First-principles data

In the lab, GeS2 (phase not stated) shows a formation enthalpy of -125.4 kJ/mol (298 K). When GeS2 [No. 122] is calculated with TM, the E_form is -0.43 eV/atom.

When CeOsSi3 [No. 107] is calculated with optPBE-vdW, the E_form is -0.58 eV/atom.

When WNi2 [Immm] is calculated with hybrid DFT (HSE06) (remark: doubtful: it includes the strain energy of another functional's geometry), the E_form is 0.06 eV/atom.

We ran HSE06+D3(BJ) on TiTeS [No. 8] and found that its E_form is -1.08 eV/atom.

We ran r2SCAN-L on K3Ag3P2 [No. 166] and found that its E_form is -0.39 eV/atom.

When In3Ga3SeS2Te3 [No. 1] is calculated with r2SCAN+D3(BJ), the E_form is -0.52 eV/atom.

When K2NaSbO4 [No. 82] is calculated with PBEsol+D3, the E_form is -1.67 eV/atom.

When B2NP [No. 115] is calculated with PET-OMAD-S (machine-learned potential), the E_form is -0.38 eV/atom.

When Na2LiInBr4Cl2 [No. 1] is calculated with PET-MAD-S 1.6 (machine-learned potential), the E_form is -1.67 eV/atom.

We ran rev-vdW-DF2 on WPt2Cu [P4/mmm] and found that its E_form is -0.26 eV/atom.

Experimentally, Fe2B (I4/mcm) has a formation enthalpy of -71.2 kJ/mol (tetragonal). We ran WC on tetragonal Fe2B [I4/mcm] (remark: doubtful: it includes the strain energy of another functional's geometry) and found that its E_form is -0.33 eV/atom.

When Ag4Se3 [I41/amd] is calculated with DFT (LDA) (remark: doubtful: it includes the strain energy of another functional's geometry), the E_form is 0.18 eV/atom.

When In5Sb3Te3 [No. 25] is calculated with DFT (PBEsol), the E_form is -0.14 eV/atom.

When Ta2V3N5 [No. 187] is calculated with r2SCAN+D3(BJ)-ATM, the E_form is -1.33 eV/atom.

Experiment gives InAgSe2 (I-42d) a formation enthalpy of -241.8 kJ/mol. We ran LAK on InAgSe2 [No. 10] (remark: doubtful: it includes the strain energy of another functional's geometry) and found that its E_form is -0.48 eV/atom.

When Ca2GdO3 [No. 164] is calculated with hybrid DFT (HSE06) (remark: not the ground state), the E_form is -2.88 eV/atom.

We ran RPA@r2SCAN on BaInBi [No. 156] and found that its E_form is -0.70 eV/atom.

When WMo5N3 [No. 156] is calculated with vdW-DF2, the E_form is -0.17 eV/atom.

When ScNiC2 [No. 38] is calculated with hybrid DFT (HSE06), the E_form is -0.40 eV/atom.

When Pb3WO6 [No. 12] is calculated with r2SCAN+rVV10, the E_form is -1.78 eV/atom.

We ran DFT (LDA) on ordered CdMnSe0.5Te1.5 [No. 156] (remark: not the ground state; doubtful: it includes the strain energy of another functional's geometry) and found that its E_form is 0.01 eV/atom.

When HgInI [No. 216] is calculated with hybrid DFT (HSE06), the E_form is -0.33 eV/atom.

We ran TM on La2RhGa [No. 123] and found that its E_form is -0.55 eV/atom.

We ran DFT (r2SCAN) on TiCrSn2O8 [No. 71] and found that its E_form is -2.25 eV/atom.

When W2TiC3 [Cm] is calculated with DFT (PBEsol), the E_form is -0.21 eV/atom.

We ran DFT (PBEsol) on Ca4CdCuO6 [No. 12] and found that its E_form is -2.19 eV/atom.

We ran DFT (PBEsol) on Ag5Ge [No. 12] and found that its E_form is 0.04 eV/atom.

We ran r2SCAN+rVV10 on SnHf4O9 [No. 5] and found that its E_form is -3.24 eV/atom.

Experimentally, SiS2 (Ibam) has a formation enthalpy of -250 kJ/mol, or -0.88 eV/atom (298 K, thermochemical tables). We ran HSE06+D3(BJ) on SiS2 [Pna21] (remark: doubtful: it includes the strain energy of another functional's geometry) and found that its E_form is -0.81 eV/atom.

When LaYAl2In2 [No. 164] is calculated with DFT (PBEsol), the E_form is -0.50 eV/atom.

We ran BEEF-vdW on MgZr4Cu [No. 123] and found that its E_form is -0.07 eV/atom.

We ran SCAN on ordered Ba0.5Sr1.5Zn [No. 99] (remark: doubtful: it includes the strain energy of another functional's geometry) and found that its E_form is -0.15 eV/atom.